Simulation summary

α-cristobalite GeO2 in P41212, +0.75% uniaxial strain along [100] by PET-OMAD-S (machine-learned potential) → atomic volume 14.9 A^3/atom; vs lab value: unstrained GeO2 (P42/mnm): volume 9.21 Å³/atom (diffraction)
Ti2Co in I4/mmm, no. 139, P = 4 GPa by PBEsol+DMFT → largest long-lived d-shell local moment in the paramagnetic state 0.308 Bohr magnetons, highest instantaneous on-site magnetic moment of the d electrons 1.650 Bohr magnetons, mass enhancement factor 1.406
ordered Cr2Al0.5In0.5B2 in C2/m, no. 12 by HSE06 hybrid DFT → N(E) within ~0.4 eV of E_F 0.456 states/eV per atom, highest Γ-point phonon frequency of the simulation cell 897.6 cm-1
ordered Mg0.2Cd0.8S0.4Te0.6 in R3m, no. 160 by r2SCAN meta-GGA (remark: without LO-TO splitting) → highest-frequency Γ mode without LO–TO splitting 363 cm-1
ordered Mg0.2Zn0.8S0.8Se0.2 in R3m, no. 160, under biaxial strain of +3% in the (0001) plane, other dimensions fixed by DFT (PBEsol) (remark: without LO-TO splitting) → highest-frequency Γ mode without LO–TO splitting 361 cm-1
TiPt5P in P4/mmm by r2SCAN meta-GGA (remark: without LO-TO splitting) → highest-frequency Γ mode without LO–TO splitting 344 cm-1
RuNiSi2 in P4mm, no. 99 by PET-OMat-S (machine-learned potential) → ΔH_f -0.48 eV per atom
chalcopyrite zinc silicon arsenide, P = 2 GPa by vdW-DF3-opt2 → computed E_g^dir 1.065 eV; vs lab value: ZnSiAs2 (chalcopyrite, I-42d) at ambient pressure: smallest direct gap 2.13 eV (300 K, A transition, pseudodirect material)
Ba2CaZn3O3S3 in R3, no. 146, (0001) biaxial strain, ε = -3% by r2SCAN meta-GGA → frequency of the lowest Γ-point optical mode (negative values denote imaginary frequencies) 59.42 cm-1, mean electronic dielectric constant ε_∞ 4.614, direction-averaged n(0) 2.148, double refraction (n_e − n_o) -0.174
Sc4Se3SCl4 in Fmm2, no. 42, (001) biaxial strain, ε = -1% by HSE06+D3(BJ) (remark: without LO-TO splitting) → highest-frequency Γ mode without LO–TO splitting 348 cm-1
BaPbS2 in Pm, no. 6 by r2SCAN meta-GGA → theoretical density 5.506 g/cc, ⟨d_NN⟩ 2.872 Å, unit-cell parameter a 4.491 Å, lattice parameter b 4.375 Å, lattice constant c 6.273 Å, angle between the a and c axes of the conventional cell 91.04 degrees
InAl3P3Bi in P3m1, no. 156 by GFN1-xTB (tight binding) (remark: without LO-TO splitting) → highest-frequency Γ mode without LO–TO splitting 365 cm-1